Simulation summary

Crystal & Symmetry & Method & Bulk modulus [GPa] & experiment \\
\hline
Hf1 N2 Ti1 & P4/mmm, #123 & r²SCAN+rVV10 & 288 & - \\
Ag2 Al1 Ga1 Te4 & I-4, #82 & r²SCAN+rVV10 & 50 & - \\
Fe8 Si1 & C2/m, #12 & r2SCAN & 183 & - \\
Hg2 Mg1 S4 Zn1 & I-4, #82 & r²SCAN+rVV10 & 66 & - \\
Ba2 Lu1 Nb1 O6 & Fm-3m, #225 & r2SCAN & 154 & - \\
F5 Mn3 O1 & C2/m, #12 & r2SCAN & 100 & - \\
Li3VO4 & Pmn21 & r2SCAN & 70 & - \\
Nb2 O7 Sr3 & P4_2/mnm, #136 & r2SCAN & 156 & - \\
Cu2 Mg1 S4 Si1 & I-42m, #121 & r²SCAN+rVV10 & 84 & - \\
galaxite (MnAl2O4) & - & r²SCAN+U & 199 & bulk modulus 200 GPa (single crystal, Brillouin scattering) \\
Ni2 P1 & P-62m, #189 & r2SCAN & 209 & - \\
Fe5Co3 & Im-3m & r2SCAN & 207 & - \\
Co4 Ge7 Zr4 & I4/mmm, #139 & PBEsol & 172 & - \\
LuPtSi & Pnma & r2SCAN & 152 & - \\
MnCo5Ga6 & Immm & r2SCAN & 165 & - \\
TbAuBi2 & P4/nmm & r2SCAN & 69 & - \\